First-principles data

Mo3Si [Pm-3n] was studied in optB86b-vdW on r²SCAN geometries, where its E$_{form}$ equals -0.31 eV per atom. In experiments on it, the formation enthalpy is -122 kJ/mol (molten-electrolyte EMF).